DFT results

compound; space group; theory; formation energy [eV per atom]; lab value
Cs₄O₅Pa; No. 79; r²SCAN; -2.2; -
Cu₂S₂Se₂SiZn; No. 5; r²SCAN; -0.6; -
In₅Ir; No. 140; r²SCAN; -0.2; -
orthorhombic Bi₂CaNb₂O₉; -; r2SCAN+rVV10; -2.6; -
CaCoO₇P₂; No. 2; r2SCAN+U; -2.6; -
CuO₃Ta; No. 167; r²SCAN; -2.2; -
Nb₂NiO₆; No. 15; r2SCAN+U; -2.5; -
B₂MnTa₂; No. 127; r2SCAN+rVV10; -0.7; -
Mg2Rh3P; P4132; r²SCAN; -0.7; -
InMg₄Ni; No. 71; r²SCAN; -0.1; -
CoTiO3; R-3; r²SCAN; -2.5; formation enthalpy -291.5 kcal/mol (298 K)
AsCV₂ MAX phase; -; r²SCAN; -0.6; -
Al₃CuP₂Te₂; No. 115; r²SCAN; -0.5; -
La3BiS6; R-3; r²SCAN; -2.0; -
F₆GeNi; No. 148; r²SCAN; -2.5; -
C₆Ca; No. 194; r²SCAN; -0.1; -
Ni3Sn4; C2/m; r²SCAN; -0.2; formation enthalpy -168 kJ/mol, or -0.2487 eV/atom (solution calorimetry in liquid tin)
Ba₅O₂Sb₂; No. 123; r²SCAN; -2.0; -
Ga₄Mn₅Zn; No. 2; r²SCAN; -0.2; -
NaPdF3; Pnma; r²SCAN; -2.1; -
Sc11Ru4; Fm-3m; r²SCAN; -0.4; -
Cu₄HgNd; No. 216; PBEsol; -0.2; -
Sr3Ge6O9N4; P3; r²SCAN; -1.7; -
Al₂CoHf₆; No. 189; r²SCAN; -0.3; -
InS₃Sc; No. 141; r²SCAN; -1.5; -
In2SnS; I-42d; r²SCAN; -0.3; -
GeLa; No. 62; r²SCAN; -0.9; -
Ho₃NSn; No. 221; PBEsol; -1.2; -
CdTi2O5; Cmcm; HSE06; -2.6; -
Ga₂OY₄; No. 64; r²SCAN; -1.3; -
Na3Ag3W2O6F6; R-3; r²SCAN; -2.2; -
BMoW; No. 69; r²SCAN; -0.3; -